How well do first-principles methods describe SrB4O7 (Pmn21)?

Band gap: calculated: DFT-PBE 7.15 eV; BEEF-vdW 7.37 eV; DFT-HSE06 9.22 eV; optB86b-vdW 7.32 eV; DFT-PBEsol 7.21 eV; DFT-r2SCAN 8.01 eV; MS2 7.82 eV; vdW-DF3-opt2 7.27 eV; PBE0 9.96 eV; DFT (LDA) 7.28 eV; rev-vdW-DF2 7.27 eV; GW (G₀W₀@r²SCAN) 10.84 eV; r²SCAN+D3 8.07 eV; vdW-DF-cx 7.34 eV | lab: 10.33 eV (optical gap, orthorhombic Pmn21, optical absorption edge)
Density: calculated: r²SCAN0 4.08 g/cm³; r²SCAN+rVV10 4.05 g/cm³; DFT-r2SCAN 4.01 g/cm³; DFT-HSE06 4.02 g/cm³ | lab: 4.01 g/cm³ (orthorhombic, single crystal); 4 g/cm³
Formation energy: calculated: DFT-PBEsol -2.718 eV/atom; vdW-DF3-opt2 -2.805 eV/atom; DFT-r2SCAN -2.823 eV/atom; BEEF-vdW, with its ensemble's spread -2.585 eV/atom; DFT-HSE06 -2.726 eV/atom; SCAN -2.846 eV/atom; PBE0 -2.731 eV/atom; the RPA on formation and cohesion (on r²SCAN's orbitals) -2.88 eV/atom; r²SCAN+D3 -2.858 eV/atom; DFT-PBE -2.595 eV/atom; rev-vdW-DF2 -2.77 eV/atom; DFT (LDA) -2.999 eV/atom; MS2 -2.68 eV/atom; HSE06+D3 -2.799 eV/atom | lab: -3332.6 kJ/mol, or -2.8783 eV/atom (formation enthalpy, orthorhombic, 298 K)
Volume: calculated: DFT-PBEsol 8.35 Å³/atom; r²SCAN0 8.24 Å³/atom; PBE+D3 8.45 Å³/atom; PET-OMATPES (a learned potential that was trained on r²SCAN), at its own relaxed structure and not DFT's 8.4 Å³/atom; r²SCAN+D3 8.31 Å³/atom; r²SCANh 8.32 Å³/atom; vdW-DF3-opt2 8.4 Å³/atom; vdW-DF2 8.87 Å³/atom; DFT-HSE06 8.37 Å³/atom; MACE-MPA-0 (a learned potential that was trained on PBE), at its own relaxed structure and not DFT's 8.67 Å³/atom; PBE0 8.36 Å³/atom; PET-MAD (a learned potential that was trained on r²SCAN), at its own relaxed structure and not DFT's 8.37 Å³/atom; DFT (LDA) 8.09 Å³/atom; MS2 8.34 Å³/atom | lab: 8.37 Å³/atom (diffraction); 8.42 Å³/atom (diffraction)